Simulation summary

1. D022 VAl₃: DFT-PBEsol (remark: doubtful) DOS near E_F (about ±0.2 eV) 0.213 states/eV per atom
2. beta-Ge₃N₄ in #176: PBE+D3 (remark: doubtful: it includes the strain energy of another functional's geometry) formation energy per atom -0.10 eV per atom [lab value: Ge3N4 (phase not stated): formation enthalpy = -65.3 kJ/mol (298 K)]
3. SnGeSeTe, free-standing 2D crystal: rev-vdW-DF2 (remark: doubtful) E_vac − E_CBM 4.35 eV
4. cuprite Cu₂O, biaxially strained by +3% in the (111) plane: PBE0 calculated smallest direct gap 2.642 eV [lab value: unstrained Cu2O (Pn-3m): band gap = 2.17 eV (0 K)]
5. NbWO4 in Cmmm, +1.5% uniaxial strain along [100], other dimensions held: PET-OMAD-S (machine-learned potential) E_strained − E_unstrained 5.350 meV/atom, uniaxial stress σ (positive in tension) 9.839 GPa
6. half-Heusler ScPtSb in #216: DFT-r2SCAN (remark: without LO-TO splitting) highest-frequency Γ mode without LO–TO splitting 229 cm^-1
7. 3R-WS₂ in #160: GFN1-xTB (tight binding) volume 16.9 A^3/atom [lab value: volume = 17.74 Å³/atom (diffraction)]
8. NaLiNb₂O₆ in #146, +3% (11-20) biaxial strain, out-of-plane dimension fixed: DFT-PBEsol mean distance to the closest neighbouring atom 1.970 angstrom, minimum first-shell coordination distance d_min of Li 2.178 angstrom, longest Li–X distance (X = first-shell neighbor) 2.564 angstrom
9. ZrMoS₄ in #187, -2.4% (0001) biaxial strain, out-of-plane dimension fixed: DFT (LDA) (remark: doubtful) DOS near E_F (about ±0.2 eV) 0.179 states/eV per atom
10. rock-salt PbTe: GW (G0W0@PBE) calculated smallest direct gap 0.877 eV [lab value: smallest direct gap = 0.32 eV (rocksalt, 300 K, direct)]
11. Li₂Ca₂AsSb in #99: DFT-PBEsol volume 28.8 A^3/atom
12. alpha-Fe: MEAM (force field) bulk modulus B 173 GPa [lab value: bulk modulus = 168.3 GPa (300 K)]
13. WMo₂S₆, free-standing 2D crystal, biaxial in-plane strain ε = +3.6%: TPSS electron effective mass 0.35 m₀
14. CdBeSeTe in #156: DFT-r2SCAN volume 25.7 A^3/atom
15. ZrN in #194: optB88-vdW DOS near E_F (about ±0.2 eV) 0.283 states/eV per atom
16. BaVO₂S in #25, without spin polarization: r²SCAN+rVV10 calculated E_g 0.00 eV